compound & symmetry & system & method & result & measured \\
\hline
AlNiPtCo2Si & I2_12_12_1, #24 & - & PET-OMAD-S (machine-learned potential) & cell volume per atom 13.2 Å3/atom & - \\
L10 FePt & P4/mmm & +3% uniaxial strain along [100] & r²SCAN+SOC & DOS within ~0.2 eV of EF 0.667 states/eV per atom; largest local spin magnetic moment μ_spin 3.275 μ_B; magnitude of the largest atomic orbital magnetic moment 0.065 μ_B & FePt (P4/mmm): ordered moment = 2.8 μB (for Fe, by neutron diffraction, on a bulk sample) \\